First-principles data

Stillinger-Weber (force field) gives Cd2ZnSeTe2 (Imm2, No. 44) a volume of 29.9 Å³ per atom.
GGA-PBE predicts that Pb4SnGe (P4/mmm, No. 123) has a volume of 33.4 Å³ per atom.
PET-OMAD-S (machine-learned potential) gives Au2CuSn (P4mm, No. 99) a volume of 17.2 Å³ per atom.
GGA-PBE gives B6P5N (P31m, No. 157) a volume of 10.7 Å³ per atom.
MACE-MPA-0 (machine-learned potential) gives B20 MnSi (P213) a volume of 11.8 Å³ per atom. When MnSi (P213) is measured, the volume is 11.82 Å³/atom (diffraction).
GGA-PBEsol gives AlN (aluminum nitride) a volume of 10.5 Å³ per atom. Experiment gives it a volume of 10.43 Å³/atom (diffraction).
GGA-PBEsol gives Nb2O5 (Pmmn) a volume of 13.9 Å³ per atom. Experiment gives Nb2O5 (C2/c) a volume of 11.91 Å³/atom (diffraction).
SevenNet-l3i5 (machine-learned potential) gives wurtzite aluminum arsenide (P6_3mc, No. 186) a volume of 23.5 Å³ per atom. Measurements on AlAs (F-43m) find a volume of 22.67 Å³/atom (diffraction).
GGA-PBE predicts that GaAlSe3 (R3c, No. 161) has a volume of 21.6 Å³ per atom.
PW91 gives Pt (platinum) a volume of 15.8 Å³ per atom. In the lab, Pt (Fm-3m) shows a volume of 15.08 Å³/atom (diffraction).
PET-OMAD-S (machine-learned potential) gives MgTaNbO6 (P-42_1m, No. 113) a volume of 11.4 Å³ per atom.
DFT-LDA gives Ta3Nb3PN5 (C2, No. 5) a volume of 11.3 Å³ per atom.
AM05 gives Al5GaAs4Sb2 (P1, No. 1) a volume of 25.1 Å³ per atom.
GGA-PBE gives B2 ScRu a volume of 16.6 Å³ per atom. Measurements on it find a volume of 16.43 Å³/atom (diffraction).
GGA-PBEsol gives TaN (P-62m) a volume of 11.2 Å³ per atom. Experiment gives TaN (P-62m) a volume of 11.34 Å³/atom (diffraction).
SCAN gives ThSc3As4 (Pm-3m, No. 221) a volume of 22.8 Å³ per atom.